DFT results

D022 titanium trialuminide in #139, at 6 gigapascals
functional: LDA
average volume per atom: 14.3 Å³ per atom

WVC2 in #187
functional: PET-OMAD-S (machine-learned potential)
formation enthalpy: -0.15 eV atom⁻¹

alpha-germanium telluride in #160, under biaxial strain of +2.4% in the (0001) plane
functional: GGA-PBE
theoretical energy gap: 0.69 eV
experiment: unstrained GeTe (distorted rock salt, R3m): band gap 0.6 eV

PtRu2 in #164
functional: GGA-PBEsol
basal-plane resistivity due to electron-phonon scattering at 300 K: 7.877 μΩ cm
phonon resistivity ρ_ph parallel to c at T = 300 K: 15.39 μΩ cm
electron-phonon mass enhancement parameter λ: 0.510
average distance an electron travels between collisions at 300 K: 5.769 nm